DFT results

Compound, Symmetry, System, Functional, Remark, Result, lab value
rs-Al0.67Sc0.33N with 8.33 cation% Mg and 8.33 cation% Ti, -, "zero external stress, random alloy modelled by one Al24Sc16Ti4Mg4N48 SQS", GGA-PBEsol, not checked against measurements, a 4.245 Å, -
hexagonal InTaSe2, #187, -, r²SCAN, the lattice has imaginary phonons at 295 K in one or more functionals, lattice constant a 3.433 Å; unit cell dimension c 9.359 Å, -
"vacancy-compensated Sc-doped Pca2₁ Hf0.5Zr0.5O2, Sc on 6.25% of cation sites and vacancies on 1.56% of O sites", -, "(111) film, +2% epitaxial strain, one Hf15Zr15Sc2O63 SQS supercell", LDA, not checked against measurements, a 5.226 Å; cell length b 5.033 Å; c-axis length 5.062 Å, -
"Zn and Hf co-doped wurtzite Al0.75Sc0.25N (2.08% and 2.08% of cation sites, respectively)", -, "zero external stress, random alloy modelled by one Al34Sc12HfZnN48 SQS", LDA, not checked against measurements, a 3.213 Å; c-axis length 4.957 Å, -
rutile-type TiO2, -, "(110) film strained 50% of the way to the lattice of WO2, space group Imma, the ideal rutile cell's axes a ≤ b", LDA, not checked against measurements, lattice constant a 4.643 Å; unit-cell dimension b 4.643 Å; cell length c 2.837 Å; V/f.u. 30.57 Å3; maximum deviation of the cell angles from 90° 1.6 degrees, -
wurtzite GaN with In on 16.7% of the cation sites, -, "(0001) film at -3% biaxial strain, one quasi-random Ga40In8N48 cell", LDA, not checked against measurements, a 3.114 Å; c-axis length 5.313 Å, -
rutile-type TiO2, -, "(001) film strained 25% of the way to the lattice of MoO2, space group I212121, the ideal rutile cell's axes a ≤ b", GGA-PBEsol, not checked against measurements; its symmetry isn't settled, lattice constant a 4.656 Å; unit-cell dimension b 4.656 Å; cell length c 2.919 Å; V/f.u. 31.64 Å3, -
La-substituted wurtzite AlN (8.33% of all cation sites) with substitution limited to every second c-plane cation layer, -, unstrained Al44La4N48 supercell, HSE, not checked against measurements, a 3.176 Å; c-axis length 5.086 Å, -
Zr3O, R32, -, r²SCAN, -, a_hex 5.654 Å; c-axis length of the hexagonal unit cell 31.161 Å, -
polar orthorhombic (Pca21) Hf0.5Zr0.5O2 with La on 12.5% of the cation sites and Ta on 12.5% of the cation sites, -, "stress-free, one quasi-random Hf12Zr12La4Ta4O64 cell", LDA, not checked against measurements; the polar phase is strongly distorted, a 5.236 Å; cell length b 5.062 Å; c-axis length 5.094 Å, -
wurtzite ZnO with 2.08% of the anions replaced by S, -, unstrained Zn48O47S supercell, HSE, not checked against measurements, a 3.260 Å; c-axis length 5.242 Å, -
zinc blende ZnO with Ca on 25% of the cation sites, -, "stress-free, one quasi-random Zn36Ca12O48 cell", GGA-PBEsol, not checked against measurements, a 4.688 Å, -
"vacancy-compensated Mn-doped Pca2₁ HfO2, Mn on 3.12% of cation sites and vacancies on 1.56% of O sites", -, "zero external stress, random alloy modelled by one Hf31MnO63 SQS", HSE, not checked against measurements, a 5.241 Å; cell length b 5.033 Å; c-axis length 5.075 Å, -
orthorhombic LaPt, #63, -, GGA-PBEsol, -, lattice constant a 3.9418 Å; unit cell dimension b 10.9898 Å; unit cell dimension c 4.4966 Å, "a = 3.974, b = 11.037, c = 4.558 Å (on the paper's own axes)"
orthorhombic LiCaGe2, #62, cell setting with b < a < c, r²SCAN, -, lattice constant a 8.033 Å; unit cell dimension b 3.907 Å; unit cell dimension c 10.705 Å, "a = 8.07, b = 3.93, c = 10.77 Å (diffraction, on the paper's own axes)"
rock salt AlN with In on 41.7% of the cation sites, -, "stress-free, one quasi-random Al28In20N48 cell", r²SCAN, not checked against measurements, a 4.361 Å, -
"layered hexagonal phase of ZnO with a beryllium cation fraction of 16.7%, constrained to stay flat", -, "zero external stress, random alloy modelled by one Zn40Be8O48 SQS", LDA, not checked against measurements, a 3.232 Å; c-axis length 4.554 Å, -
polar orthorhombic (Pca21) ZrO2 with Lu on 6.25% of the cation sites and Ta on 6.25% of the cation sites, -, "stress-free, one quasi-random Zr28Lu2Ta2O64 cell", HSE, not checked against measurements, a 5.269 Å; cell length b 5.059 Å; c-axis length 5.086 Å, -
"vacancy-compensated Sc-doped Pca2₁ HfO2, Sc on 18.8% of cation sites and vacancies on 4.69% of O sites", -, "zero external stress, random alloy modelled by one Hf26Sc6O61 SQS", HSE, not checked against measurements; the polar phase is strongly distorted; a more distorted form of the stress-free polar phase is lower, a 5.183 Å; cell length b 5.052 Å; c-axis length 5.075 Å, -
Si-alloyed anatase TiO2 with 1 Si on the Ti sublattice per 8 formula units, -, "fully relaxed, P-42m, axes of the ideal anatase cell, a ≤ b", LDA, not checked against measurements, lattice constant a 3.701 Å; unit-cell dimension b 3.701 Å; cell length c 9.406 Å; V/f.u. 32.20 Å3, -
wurtzite GaN containing 33.3 at.% yttrium relative to total cations, -, "(0001) film, +1% epitaxial strain, one Ga32Y16N48 SQS supercell", r²SCAN, not checked against measurements, a 3.439 Å; c-axis length 5.258 Å, -
orthorhombic Sc2Os5B4, #55, axis convention c < a < b, r²SCAN, -, lattice constant a 8.511 Å; unit cell dimension b 10.105 Å; unit cell dimension c 3.012 Å, -
"vacancy-compensated Gd-doped Pca2₁ ZrO2, Gd on 12.5% of cation sites and vacancies on 3.12% of O sites", -, "(111) film, +2% epitaxial strain, one Zr28Gd4O62 SQS supercell", r²SCAN, not checked against measurements; the polar phase is strongly distorted; a more distorted form of the stress-free polar phase is lower, a 5.346 Å; cell length b 5.169 Å; c-axis length 5.208 Å, -
C49 TiSi2, Cmcm, axes a < c < b, r²SCAN, -, lattice constant a 3.527 Å; unit cell dimension b 13.514 Å; unit cell dimension c 3.565 Å, "TiSi2 (Cmcm): a = 3.55, b = 13.49, c = 3.55 Å (film, X-ray diffraction, on the paper's own axes)"